Computed values

GGA-PBEsol run on AuMoV2, slab cut parallel to the (100) plane, about 9 Å thick (on the ordered crystal's own axes), with Ag for the outermost Au finished: DOS within ~0.2 eV of E_F = 0.855 states/eV per atom, spin polarization near E_F = 13.66 %, largest on-site spin moment = 1.887 Bohr magnetons
N12 run on hexagonal VB2, Ga-for-B substitution, 1 in 16 finished: substitutional energy = 4.3 eV
PBEsol+D3(BJ) run on LuBa2SbO6 in Fm-3m, neutral He interstitial defect, 40-atom cell finished: calculated largest energy gap near the Fermi level = 3.455 eV, calculated energy gap between occupied and unoccupied states = 3.455 eV
HSE run on zeta-V4C3, (10-11) surface, 10.0 Å film (remark: doubtful: it includes the strain energy of another functional's geometry) finished: surface energy = 3.6 J m-2
r²SCAN run on CuPd9Zr2 in P4/mmm, Ti-for-Zr substitution, 1 in 4 finished: a-axis length = 3.957 Å, length of lattice vector c = 11.67 Å, average distance from the impurity site to the 12 nearest atoms = 2.769 Å, ΔV_atom/V_atom = -1.334 %
MACE-MPA-0+D3(BJ) (machine-learned potential) run on CdCaI4 in C2/m, neutral I-on-Ca antisite defect, 36-atom cell, from the pure elements finished: ΔE_f = 5.7 eV
GGA-PBEsol run on YTiIr2Al in I-4m2, (100) surface, 8.0 Å film finished: calculated band gap = 0.0 eV
r²SCAN+SOC run on In2Zr in I4_1/amd (remark: doubtful: it includes the strain energy of another functional's geometry) finished: E_form = -0.4 eV/atom [experimental value: formation enthalpy -114.6 kJ/mol (298 K, drop solution calorimetry in liquid aluminium)]
HSEsol run on Na2CsH3 in Immm, (1 0 0) surface, 8.2 Å film finished: ionization potential (IP) = 4.5 eV
r²SCAN run on In2ScRbCl6 in R3, neutral Cl interstitial, 30-atom cell finished: calculated largest energy gap near the Fermi level = 1.565 eV, calculated energy gap between occupied and unoccupied states = 0.000 eV
SCAN+rVV10 run on ordered Hf0.25Zr0.75As0.0625P0.9375 in I4/mmm finished: DOS within ~0.4 eV of E_F = 0.432 states/eV per atom
r²SCAN run on Pd4Mo in R-3m, (10-11) surface, 9.5 Å film finished: surface energy = 1.9 J m-2
DFT-LDA run on AuAl in P4/nmm finished: DOS within ~0.2 eV of E_F = 0.281 states/eV per atom, average Fermi velocity = 8.138 10⁵ m/s
GGA-PBEsol run on TiPo in P6_3/mmc, (10-10) surface, 12.9 Å film finished: work function φ = 3.9 eV
HSE run on Nb2Ti2ZrN5 in I4mm, (1 1 0) surface, 4.4 Å film (remark: doubtful: it includes the strain energy of another functional's geometry) finished: surface energy = 1.4 J m-2
HSE run on Ga3Sr2 in Fdd2, (1 0 0) surface, 13.0 Å film finished: calculated band gap = 0.0 eV
PET-OMat-S (machine-learned potential) run on YSi2 in P6/mmm, Ru substituting for Si, 1 in 16 finished: substitutional energy = -1.6 eV
r²SCAN+D3(BJ) run on MgI2 in P3m1 finished: E_form = -1.5 eV/atom [experimental value: MgI2 (CdI2 type, P-3m1): formation enthalpy -367 kJ/mol]
optB88-vdW run on ScAl2 in P63/mmc, (10-10) surface, 4.6 Å film finished: work function φ = 3.7 eV
r²SCAN run on CaTi2Ir3 in P4/mmm (remark: doubtful) finished: DOS within ~0.4 eV of E_F = 0.499 states/eV per atom
MS1 run on Ti5BaO11 in P2_1/c, neutral vacant Ba site, 68-atom cell (remark: doubtful) finished: net μ_spin per cell = 2 Bohr magnetons
GGA-PBEsol run on Na4AgCl5 in R-3m finished: elastic constant C13 = 22.99 GPa, elastic constant C33 = 43.59 GPa, elastic constant C44 = 15.43 GPa, Poisson's ratio ν_H in the Hill approximation = 0.307, longitudinal acoustic velocity (polycrystalline average) = 4.070 km s⁻¹, transverse elastic wave velocity in the polycrystal = 2.147 km s⁻¹
HSE run on K3F2Br in Immm, Te-for-Br substitution, 1 in 5 finished: calculated largest energy gap near the Fermi level = 3.041 eV, calculated energy gap between occupied and unoccupied states = 1.330 eV, net μ_spin per cell = 1 Bohr magnetons
rev-vdW-DF2 run on Ga9Hf2Sc in P4/mmm finished: DOS within ~0.4 eV of E_F = 0.342 states/eV per atom